Computed values

crystal & space group & case & measured & method & remark & ω$_{max}$(Γ) [1/cm] \\
\hline
PtPdAgIn & Pmmm & - & - & DFT (PBEsol) & without LO-TO splitting & 193 \\
CuYS$_2$ & P3m1, no. 156 & cell parameters taken from YCuSe$_2$ & - & DFT-LDA & without LO-TO splitting & 286 \\
Mg$_3$PCl$_3$ & Pm$\bar{3}$m, no. 221 & - & - & PET-OMAD-S (machine-learned potential) & without LO-TO splitting & 339 \\
Ti$_2$Mg$_2$SrO$_7$ & Imm2, no. 44 & under an applied pressure of 4 GPa & - & DFT (PBEsol) & without LO-TO splitting & 799 \\
CuIr$_2$ & I4/mmm, no. 139 & - & - & DFT (PBEsol) & without LO-TO splitting & 234 \\
tetragonal SrC2 & I4/mmm & -0.5% biaxial strain in the (100) plane & unstrained SrC2 (I4/mmm): highest zone-centre phonon = 1852 cm⁻¹ (Raman) & DFT (PBEsol) & without LO-TO splitting & 1865 \\
ordered Mg$_{0.125}$Cd$_{0.25}$Zn$_{0.625}$Te & P3m1, no. 156 & - & - & PET-OMat-S+D3(BJ) (machine-learned potential) & without LO-TO splitting & 286 \\
montroydite (HgO) & Pnma & +1% biaxial strain in the (001) plane & - & rVV10 & without LO-TO splitting & 537 \\
ordered Al$_2$As$_{0.5}$Sb$_{0.5}$Bi & P2/m, no. 10 & under an applied pressure of 0.5 GPa & - & r2SCAN meta-GGA & without LO-TO splitting & 276 \\
GaLiBe$_2$Se$_4$ & I$\bar{4}$2m, no. 121 & - & - & DFT (PBEsol) & without LO-TO splitting & 517 \\
MoFr$_2$OBr$_5$ & I4mm, no. 107 & cell parameters taken from Fr$_2$MoOCl$_5$ & - & r2SCAN meta-GGA & without LO-TO splitting & 969 \\
KHBr$_2$ & R$\bar{3}$m, no. 166 & under uniaxial strain of -3.6% in the [1$\bar{1}$00] direction & - & HSE06 hybrid DFT & doubtful: the cell may not be fully relaxed; without LO-TO splitting & 700 \\
Ba2MgAu & P3m1 & - & - & MACE-MPA-0 (machine-learned potential) & without LO-TO splitting & 190 \\
HgBa$_2$ & I4/mmm, no. 139 & - & - & HISS & without LO-TO splitting & 85 \\
ordered Cd$_{0.25}$Zn$_{0.75}$O & P$\bar{4}$m2, no. 115 & under uniaxial strain of -1% in the [001] direction & - & DFT (PBEsol) & without LO-TO splitting & 518 \\
AgRh$_2$Y$_3$ & P4/mmm, no. 123 & -0.75% (001) biaxial strain & - & HSE06 hybrid DFT & without LO-TO splitting & 203 \\
Al$_7$As$_2$Sb$_5$ & R3m, no. 160 & under uniaxial strain of -1% in the [11$\bar{2}$0] direction & - & PET-OMAD-S (machine-learned potential) & without LO-TO splitting & 352 \\
In3NAs2 & P3m1 & +2% biaxial strain in the (10-10) plane & - & PET-MAD-S 1.6 (machine-learned potential) & without LO-TO splitting & 492 \\
Ru$_3$Hf$_3$BP$_2$ & P$\bar{6}$2m, no. 189 & - & - & PET-OMat-S (machine-learned potential) & without LO-TO splitting & 397 \\
AuCdAs & P3m1 & - & - & HSE06 hybrid DFT & doubtful: it relaxed to a cell whose proportions differ from the given one's by over 8%; without LO-TO splitting & 151 \\
ordered GeS$_{1.5}$Se$_{0.5}$ & Pm, no. 6 & +2% (100) biaxial strain & - & DFT-LDA & without LO-TO splitting & 361 \\
L11 PdPt & - & - & - & MACE-MPA-0 (machine-learned potential) & without LO-TO splitting & 198 \\
MoBaSbO$_6$ & P312, no. 149 & - & - & SevenNet-l3i5 (machine-learned potential) & without LO-TO splitting & 659 \\
InLaLi$_2$O$_4$ & I$\bar{4}$2m, no. 121 & - & - & HSEsol & without LO-TO splitting & 567 \\
WZrS$_3$Te & P3m1, no. 156 & - & - & vdW-DF2 & without LO-TO splitting & 322 \\
ordered Zr$_{0.5}$Ti$_{0.5}$GeO$_4$ & Immm, no. 71 & under an applied pressure of 2.5 GPa & - & r2SCAN meta-GGA & without LO-TO splitting & 845 \\
ordered Mg$_{0.4}$Zn$_{0.6}$Se$_{0.8}$Te$_{0.2}$ & Imm2, no. 44 & - & - & DFT (PBEsol) & without LO-TO splitting & 328 \\
Ni$_7$Ge & Fm$\bar{3}$m, no. 225 & +1.2% (001) biaxial strain & - & PET-OMat-S (machine-learned potential) & without LO-TO splitting & 295 \\
PdV$_4$ & I4/mmm, no. 139 & - & - & PET-MAD-S 1.6 (machine-learned potential) & without LO-TO splitting & 294 \\
In$_3$BN$_4$ & P$\bar{4}$3m, no. 215 & - & - & HISS & without LO-TO splitting & 728 \\
InIr$_3$ & I4/mmm, no. 139 & - & - & PET-OMAD-S (machine-learned potential) & without LO-TO splitting & 217 \\
B11 TiAu & P4/nmm & +2.25% shear strain between [110] and [001] & - & PET-OMat-S (machine-learned potential) & without LO-TO splitting & 278 \\